DFT results

## ZrCu5 (space group P6/mmm), Ta substituting for Zr, 1 in 6
r²SCAN results
lattice constant a: 4.795 Å
lattice constant c: 4.075 Å
mean distance from the doped site to its 6 nearest neighbours: 2.708 Å
change in volume per atom: -0.865 %

## titanium cobalt sulfide (Ti₆CoS₂) (space group P31m)
r²SCAN results
lattice constant a: 6.723 Å
lattice constant c: 3.303 Å

## Fe2Co2Al7 (space group C2/m)
GGA-PBEsol results
lattice constant a: 6.104 Å
lattice constant b: 7.387 Å
lattice constant c: 6.438 Å
density: 4.898 g/cm³
mean distance to the nearest neighbour: 2.391 Å
β of the conventional cell: 102.2 °

## Fe-Cu-Al compound FeCu₂Al₄ (space group I4/mmm)
r²SCAN results
lattice constant a: 4.053 Å
lattice constant c: 11.69 Å

## α′-CoFe, Si_Co, 1 in 16
r²SCAN results
lattice constant a: 2.839 Å
mean distance from the doped site to its 8 nearest neighbours: 2.489 Å
change in volume per atom: 0.075 %

## B2 CuPd (space group Pm3̄m), Si_Cu, 12.5% Si
r²SCAN results
lattice constant a: 2.975 Å
mean distance from the doped site to its 8 nearest neighbours: 2.519 Å
change in volume per atom: -0.434 %

## Co-Pd-Ni compound CoPd₂Ni₅ (space group Immm)
r²SCAN results
lattice constant a: 2.570 Å
lattice constant b: 4.943 Å
lattice constant c: 14.99 Å
density: 9.856 g/cm³
mean distance to the nearest neighbour: 2.468 Å
shortest distance between two atoms: 2.435 Å

## mitrofanovite Pt₃Te₄
r²SCAN+D3(BJ) results
lattice constant a: 3.993 Å
lattice constant c: 35.86 Å
measured: a = 3.988, c = 35.39 Å (rhombohedral, hexagonal axes)

## LiHfPtAl (space group F-43m), Ge substituting for Al, 1 in 8
GGA-PBEsol results
lattice constant a: 6.269 Å
mean distance from the doped site to its 8 nearest neighbours: 2.731 Å
change in volume per atom: 0.288 %

## Cd4MgSeTe4 (space group P1)
HSE06 results
lattice constant a: 4.570 Å
lattice constant b: 7.903 Å
lattice constant c: 10.18 Å
density: 5.262 g/cm³
mean distance to the nearest neighbour: 2.747 Å
mean distance from Se to its 4 nearest neighbours: 2.671 Å

## TaNbVC2 (space group R3m), B substituting for C (next to 3 Ta and 3 V), 1 in 14
r²SCAN results
lattice constant a: 3.097 Å
lattice constant c: 21.67 Å
mean distance from the doped site to its 6 nearest neighbours: 2.175 Å
change in volume per atom: 0.401 %

## CuAu-I-type AsGa₂Sb
GGA-PBEsol results
lattice constant a: 4.164 Å
lattice constant c: 5.898 Å
density: 5.459 g/cm³
mean distance to the nearest neighbour: 2.523 Å
mean distance from Ga to its 4 nearest neighbours: 2.552 Å

## Sc-Ru-Au compound Sc₅RuAu₄ (space group P4/mmm)
r²SCAN results
lattice constant a: 3.320 Å
lattice constant c: 17.00 Å

## As₂In₅P₃ (space group C2)
r²SCAN results
lattice constant a: 13.38 Å
lattice constant b: 5.986 Å
lattice constant c: 9.462 Å
density: 5.060 g/cm³
mean distance to the nearest neighbour: 2.576 Å
β of the conventional cell: 135.0 °

## At₄Au₂Zn (space group P4̄2m), Pt_Au, 1 in 8
GGA-PBEsol results
lattice constant a: 6.408 Å
lattice constant c: 6.093 Å
mean distance from the doped site to its 4 nearest neighbours: 2.724 Å
change in volume per atom: -1.212 %

## Y4CoAg (space group C2/c)
GGA-PBEsol results
lattice constant a: 8.397 Å
lattice constant b: 12.09 Å
lattice constant c: 6.009 Å
density: 5.886 g/cm³
mean distance to the nearest neighbour: 2.797 Å
β of the conventional cell: 104.9 °

## Ag3Al7, (110) film, about 12 Å thick ({551} on the underlying cubic axes)
GGA-PBEsol results
lattice constant a: 5.583 Å
lattice constant b: 10.23 Å
mean distance to the nearest neighbour: 2.727 Å
height between the outermost atoms: 10.60 Å

## OSU (space group P4/nmm), Br_S, 1 in 8
GGA-PBEsol results
lattice constant a: 3.762 Å
lattice constant c: 6.694 Å
mean distance from the doped site to its 13 nearest neighbours: 3.072 Å
change in volume per atom: 2.264 %

## barium rhodium fluoride (BaRh₂F₁₂) (space group P1̄)
r²SCAN+D3(BJ) results
lattice constant a: 4.872 Å
lattice constant b: 4.934 Å
lattice constant c: 8.817 Å

## barium gallium selenide (BaGa₂Se₄) (space group Cccm)
r²SCAN results
lattice constant a: 6.301 Å
lattice constant b: 11.40 Å
lattice constant c: 11.46 Å
density: 4.780 g/cm³
mean distance to the nearest neighbour: 2.553 Å
mean distance from Ga to its 4 nearest neighbours: 2.426 Å
measured: density = 4.78 g/cm³ (SrAl2Se4 type, directly measured density)

## BaSrTl2I6 (space group R3)
HSE06 results
lattice constant a: 8.780 Å
lattice constant c: 22.89 Å

## FrSbO3 (space group R-3), P substituting for O, 1 in 18
GGA-PBEsol results
lattice constant a: 5.463 Å
lattice constant c: 27.60 Å
mean distance from the doped site to its 2 nearest neighbours: 2.544 Å
change in volume per atom: 3.501 %

## chalcopyrite BCuSe₂ (space group I4̄2d), Pd_Cu, 6.25% Pd
r²SCAN results
lattice constant a: 5.311 Å
lattice constant c: 9.625 Å
mean distance from the doped site to its 4 nearest neighbours: 2.460 Å
change in volume per atom: 0.439 %

## A15 AlMo₃
r²SCAN results
lattice constant a: 4.949 Å
measured: a = 4.95 Å (A15)

## Pd2Au5Ag (space group Pbam), Cu substituting for Au (site 1 of 3), 1 in 20
r²SCAN results
lattice constant a: 5.733 Å
lattice constant b: 11.46 Å
lattice constant c: 4.045 Å
mean distance from the doped site to its 12 nearest neighbours: 2.821 Å
change in volume per atom: -0.943 %

## Sc6Sn2O (space group Fm-3m)
r²SCAN results
lattice constant a: 8.948 Å
density: 4.851 g/cm³
mean distance to the nearest neighbour: 2.430 Å
shortest distance between two atoms: 2.221 Å

## yttrium zinc oxide (Y₂ZnO₄) (space group C2/m)
HSE06 results
lattice constant a: 13.36 Å
lattice constant b: 3.533 Å
lattice constant c: 9.723 Å

## Nb-Au compound Nb₃Au₂ (space group I4/mmm)
r²SCAN results
lattice constant a: 3.399 Å
lattice constant c: 15.31 Å
measured: a = 3.38, c = 15.18 Å (diffraction)

## CaF2 (space group Fm-3m), Nb substituting for Ca, 5% Nb
r²SCAN results
lattice constant a: 5.431 Å
mean distance from the doped site to its 8 nearest neighbours: 2.320 Å
change in volume per atom: -0.446 %

## Fe-Co-Ni compound Fe₁₁CoNi₄ (space group C2/m)
r²SCAN results
lattice constant a: 9.434 Å
lattice constant b: 8.027 Å
lattice constant c: 6.193 Å

## indium gallium aluminum nitride (In₂Ga₂AlN₅) (space group Cm), Ge_Al, 25% Ge
r²SCAN results
lattice constant a: 10.93 Å
lattice constant b: 3.294 Å
lattice constant c: 8.151 Å
mean distance from the doped site to its 4 nearest neighbours: 1.904 Å
change in volume per atom: 0.962 %

## Sn2S3Te, sheet
r²SCAN results
lattice constant a: 7.559 Å
lattice constant b: 13.10 Å
height between the outermost atoms: 3.723 Å